DFT results

Within rigid-ion Morse (force field), MgZnSn2O6 in Pmc2_1 is found to have a volume of 11 Å³/atom. K3Cl2Br in P-6m2 was studied in MACE-MPA-0 (machine-learned potential), where its volume equals 35 Å³/atom. Within DFT (PBEsol), Sr3Hf2ZrO9 in P4/mmm (+1.5% biaxial strain in the (001) plane) is found to have a volume of 14 Å³/atom. InGaAsP in Cm (-2% biaxial strain in the (010) plane) was studied in PET-OMat-S (machine-learned potential), where its volume equals 24 Å³/atom. Within PET-OMat-S (machine-learned potential), SiSn in Cm is found to have a volume of 28 Å³/atom. Within PET-OMAD-S (machine-learned potential), potassium nitrate-IV (+2% biaxial strain in the (001) plane) is found to have a volume of 16 Å³/atom. Experimentally, unstrained KNO3 (Pnma) has a volume of 15.96 Å³/atom (298 K, diffraction). Within DFT (PBE), perovskite RbVF3 is found to have a volume of 15 Å³/atom. In experiments on it, the volume is 14.63 Å³/atom (diffraction). strontium chloride in Pnnm was studied in DFT (r2SCAN), where its volume equals 33 Å³/atom. Measurements on SrCl2 (Fm-3m) find a volume of 28.30 Å³/atom (diffraction). Within PET-OMAD-S+D3(BJ) (machine-learned potential), zinc blende aluminum phosphide is found to have a volume of 20 Å³/atom. Within PET-OMat-S (machine-learned potential), GeSi7 in R3m (-0.8% biaxial strain in the (0001) plane) is found to have a volume of 21 Å³/atom. Within r²SCAN+D3(BJ), InGa3Se4 in P3m1 is found to have a volume of 26 Å³/atom. YSc2In2N5 in Immm (-0.8% biaxial strain in the (001) plane) was studied in DFT (PBE), where its volume equals 13 Å³/atom. fcc niobium was studied in DFT (PBE), where its volume equals 19 Å³/atom. When Nb (Im-3m) is measured, the volume is 18.56 Å³/atom (diffraction). Within AM05, InGaAlP3 in P3m1 (-1% biaxial strain in the (0001) plane) is found to have a volume of 22 Å³/atom. Within PBE+D3(BJ), Ca4PSbO in I4mm (+0.8% biaxial strain in the (001) plane) is found to have a volume of 24 Å³/atom. FeNiP2Br2 in Pm (at 3 GPa) was studied in PET-MAD-S 1.6 (machine-learned potential), where its volume equals 17 Å³/atom. Within DFT (PBE), HfZr2VN4 in Pmm2 is found to have a volume of 11 Å³/atom. FeCoPtNi in Pmmm (-1.5% uniaxial strain along [010]) was studied in EAM (force field), where its volume equals 12 Å³/atom. Within PBE+D3(BJ), ZrPtS4 in P2/m is found to have a volume of 20 Å³/atom. B20 cobalt monosilicide in P2_13 was studied in DFT (PBE), where its volume equals 11 Å³/atom. Within DFT (PBEsol), CsHgAs3O6 in R3 (+2% biaxial strain in the (0001) plane) is found to have a volume of 21 Å³/atom. Within DFT (PBEsol), LiIO3 in P63 is found to have a volume of 13 Å³/atom. When LiIO3 (P63) is measured, the volume is 13.44 Å³/atom (diffraction). FeCo2Pt in P2/m was studied in SevenNet-l3i5 (machine-learned potential), where its volume equals 13 Å³/atom. C2GeSi5 in Cm was studied in DFT (PBEsol), where its volume equals 15 Å³/atom.